formula & symmetry & case & theory & result & observed \\
\hline
SrPdSb & P6₃/mmc & (11-20) facet, 6.7 Å film & PBEsol & theoretical E_gap 0.00 eV & - \\
CdTe & P4₂/mnm & - & r2SCAN & volume per atom 36.8 Å³/atom & CdTe (F-43m): volume 34.01 Å³/atom (diffraction) \\
TiW5Al2 & P-4m2 & - & SevenNet-0 (machine-learned potential) & volume per atom 15.7 Å³/atom & - \\
Ba2ZnO2Cl2 & C2/m & neutral O vacancy, 28-atom cell & r2SCAN+rVV10 & theoretical widest gap in the density of states around EF 2.621 eV; theoretical occupied-unoccupied gap 2.621 eV & - \\